NbCo5 (C2/c), Ni substituting for Co (next to 10 Co and 2 Nb), 1 in 30 | PBEsol | density of states within about 0.4 eV of the Fermi level 1.239 states/eV per atom | spin polarisation near the Fermi level -34.15 % | net spin moment of the cell 29.88 μB | largest spin moment on one atom 1.159 μB
PbSnSSe (P2/m), neutral Sn-on-S antisite, 32-atom cell | r2SCAN | calculated gap between filled and empty levels 0.000 eV
Mg15Sc (P-6m2), neutral H interstitial, 48-atom cell, Sc-rich | SCAN+rVV10 (remark: doubtful: it includes the strain energy of another functional's geometry) | formation energy -0.33 eV
Mo3ReS6Se2 (Imm2, orthorhombic), substitutional Ta impurity at the Mo site (next to 6 S), 1 out of 6 | r²SCAN+D3(BJ) | substitution energy -2.12 eV
La2AuGe (P21/m) | r2SCAN | density of states within about 0.4 eV of the Fermi level 0.895 states/eV per atom
BaCaRh4In2 (P2/m, monoclinic) | r2SCAN | density of states within about 0.4 eV of the Fermi level 0.694 states/eV per atom | energy of mixing from BaRh2In and CaRh2In in the R-3m structure 10.45 meV/atom
SrMg2Ag(0 0 1) surface (Cmcm, orthorhombic), 8.4 Å thick | HSE06 | density of states within about 0.2 eV of the Fermi level 0.410 states/eV per atom
chalcopyrite zinc silicon diarsenide, substitutional Ti impurity at the Si site, 25% Ti doping | r2SCAN | calculated widest gap near the Fermi level 0.974 eV | calculated gap between filled and empty levels 0.974 eV; vs experiment: undoped ZnSiAs2 (chalcopyrite, I-42d): band gap = 1.7 eV (300 K, direct)
AgBrCl (Cm, monoclinic) | mBEEF | density of states within about 0.2 eV of the Fermi level 0.774 states/eV per atom | mean Fermi velocity 2.982 10⁵ m/s
Pb2CdSeTe2 (P3m1, trigonal), neutral O interstitial defect, 24-atom host supercell, chemical potentials taken from the elemental phases | PBEsol | formation energy -0.83 eV
SrTaNO2 (I4cm, tetragonal), substitutional C impurity at the N site, 1 out of 8 | PBEsol | net spin moment of the cell 1 μB | largest spin moment on one atom 0.357 μB
bismuth oxyselenide (Bi2O2Se) (C2/c, monoclinic), (1 0 0)-oriented surface, 12.4 Å thick | HSE06 | electron affinity 2.64 eV
BiSbO4 (I41/a) | MACE-MPA-0+D3(BJ) (machine-learned potential) | volume 13.7 Å³/atom; vs experiment: BiSbO4 (C2/c): volume = 12.86 Å³/atom (293 K, diffraction)
IrPt2S6 (C2/m, monoclinic), 2D sheet, 1 ML | r²SCAN+SOC | work function 6.17 eV
ZrTiZnGa(1 0 0) surface (I-4m2, tetragonal), 6.2 Å thick | LDA | calculated band gap 0.00 eV
Mg2Cr2O7, (110) film, about 15 Å thick (on the ordered crystal's own axes) | PBEsol | ionization energy 4.92 eV